{"compound": "Nb13 W3", "space_group": "Amm2", "system": "neutral W-site vacancy (next to 7 Nb and 1 W), 32-site supercell, μ_Nb at the Nb-rich limit", "method": "r2SCAN", "formation energy [eV]": 2.81}
{"compound": "Sr2CaPt6PdB2", "space_group": "C2/m", "method": "r2SCAN+D3(BJ)-ATM", "density of states within about 0.4 eV of the Fermi level [states/eV per atom]": 0.225}
{"compound": "C1 K1 N1 S1", "space_group": "Pbcm", "expt.": "volume = 20.93 Å³/atom (diffraction)", "method": "PBEsol", "volume [Å³/atom]": 20.5}
{"compound": "Bi1 Mg4 Pd1", "space_group": "C2/c", "method": "HSE06", "density of states within about 0.4 eV of the Fermi level [states/eV per atom]": 0.289}
{"compound": "Al2 Ba1 Te4", "space_group": "P4/nbm", "system": "(101) slab, 13.1 Å thick", "method": "HISS", "ionization potential [eV]": 6.08}
{"compound": "Sc7AlN8", "space_group": "Pmmm", "system": "P substituting for N (site 1 of 4), 1 in 16", "method": "r2SCAN", "calculated widest gap near the Fermi level [eV]": 0.241, "calculated gap between filled and empty levels [eV]": 0.241}
{"compound": "F2 H1 Na1", "space_group": "Pnnm", "system": "(001) slab, 8.6 Å thick", "method": "PBEsol", "surface energy [J/m2]": 0.30}
{"compound": "Fe3 Mn2 Ni3 Pt2", "space_group": "P4mm", "system": "(110) slab, 5.5 Å thick", "method": "HSEsol", "remark": "not the ground state", "largest spin moment on one atom [μB]": 4.582}
{"compound": "Ni1 Sn1 Zr4", "space_group": "P4/mcc", "system": "neutral Sn-site vacancy, cell size N_atoms = 24", "method": "HISS", "density of states within about 0.4 eV of the Fermi level [states/eV per atom]": 0.791}
{"compound": "L12-ordered Fe3Pt", "system": "In incorporated on the Fe sublattice, 1-in-24 replacement", "method": "BEEF-vdW", "remark": "doubtful", "net spin moment of the cell [μB]": 62.42}
{"compound": "Cd1 Fr1 I3", "space_group": "C2/m", "system": "(110) slab, 17.4 Å thick", "method": "MS1", "electron affinity [eV]": 2.85}
{"compound": "Ba2 In2 O5", "space_group": "C2/m", "method": "r2SCAN", "formation energy [eV/atom]": -2.25}
{"compound": "AgZn3InS5", "space_group": "P1", "system": "Bi substituting for S (site 2 of 10), 1 in 20", "method": "LDA", "net spin moment of the cell [μB]": 0.981, "largest spin moment on one atom [μB]": 0.448}
{"compound": "Cd3 Hg2 S4 Se2 Zn1", "space_group": "P1", "method": "HSE06", "volume [Å³/atom]": 25.8}
{"compound": "H6 Hf1 K2", "space_group": "P-62m", "system": "(10-10) slab, 5.4 Å thick", "method": "HSE06", "electron affinity [eV]": 0.61}
{"compound": "Ga3 Pt2 Sc3", "space_group": "P-62m", "system": "(10-10) slab, 18.3 Å thick", "method": "r2SCAN+SOC", "surface energy [J/m2]": 1.71}
{"compound": "I1 O3 Tl1", "space_group": "R3m", "system": "neutral I-on-Tl antisite, cell size N_atoms = 45", "method": "r2SCAN", "net spin moment of the cell [μB]": 2}
{"compound": "BaCu3O4", "space_group": "Cmmm", "method": "EV93", "remark": "doubtful: the moment doesn't fit the electron count, so bands are partly filled on this k-mesh", "largest spin moment on one atom [μB]": 0.435}
{"compound": "Hg2 Te3 Zn1", "space_group": "P3m1", "system": "In incorporated on the Hg sublattice (site 1 of 2), 1-in-8 replacement", "method": "r2SCAN+rVV10", "substitution energy [eV]": 0.06}
{"compound": "Ag3 Sb1", "space_group": "P63/mmc", "expt.": "Ag3 Sb1 (dyscrasite): density = 9.74 g/cm³ (natural mineral)", "method": "r2SCAN", "density [g/cm³]": 9.526, "mean distance from Sb to its 12 nearest neighbours [Å]": 3.034}
{"compound": "Ca2IrPt3Al4", "space_group": "P-4m2", "system": "neutral Ne interstitial, 30-atom cell, from the pure elements", "method": "PET-OMAD-S (machine-learned potential)", "formation energy [eV]": 3.56}
{"compound": "B2 PdCu", "system": "Ge incorporated on the Pd sublattice, 1-in-16 replacement", "method": "r2SCAN", "lattice constant a [Å]": 2.978, "mean distance from the doped site to its 8 nearest neighbours [Å]": 2.558, "change in volume per atom [%]": -0.200}
{"compound": "Ag1 Cl3 Na2", "space_group": "I4/mmm", "system": "(110) slab, 11.1 Å thick", "method": "PBEsol", "electron affinity [eV]": 2.93}
{"compound": "Y4Au5In", "space_group": "P4/mmm", "method": "PBEsol", "formation energy [eV/atom]": -0.77}